DFT results

L12 Pt₃Ag in Pm3̄m, +2% strain applied along the [110] axis; optB86b-vdW; volume per atom 15.7 Å3/atom; vs experiment: unstrained Pt3Ag (Pm-3m): volume = 14.83 Å³/atom (diffraction)
BaCd₂AgZn in Fmm2; HSE06; density of electronic states g(E) within roughly 0.4 eV on either side of the Fermi level 0.549 states/eV per atom
Ru₆ZnGaSn₄ in P6/mmm; optB86b-vdW; calculated electronic band gap 0.00 eV
SnGeSeTe in P2₁/m; r²SCAN+rVV10; minimum distance from Te to its nearest neighbors 2.786 Å; maximum first-shell Te–neighbour separation r_max 2.919 Å
VWAuPt in Pmmm; r2SCAN; lowest ω_opt(Γ) (< 0 if imaginary) 61.75 1/cm
AgIn5 in P4/mmm; PBEsol; lowest ω_opt(Γ) (< 0 if imaginary) 17.57 1/cm
CuAu-ordered copper indium sulfide in P4̄m2, (110) plane strained biaxially by +1.5%; BEEF-vdW; volume per atom 22.5 Å3/atom; vs experiment: unstrained CuInS2 (I-42d): volume = 21.04 Å³/atom (diffraction)
Pt₅SnSi in P4/mmm; vdW-DF; formation energy from the elements -0.44 eV/atom
L10 CoPt; HSE06 (remark: doubtful: the cell isn't fully relaxed; without LO-TO splitting); ω_max(Γ) 216 1/cm
NiPd5In2Sn4 in Immm; PBEsol; volume per atom 19.5 Å3/atom
Sc₂AgIn in Fm3̄m; SevenNet-0 (machine-learned potential) (remark: without LO-TO splitting); ω_max(Γ) 154 1/cm
Bi₂O₂Te (bismuth oxytelluride) in I4/mmm, (001) plane strained biaxially by -0.8%; LDA; density of electronic states g(E) within roughly 0.2 eV on either side of the Fermi level 0.072 states/eV per atom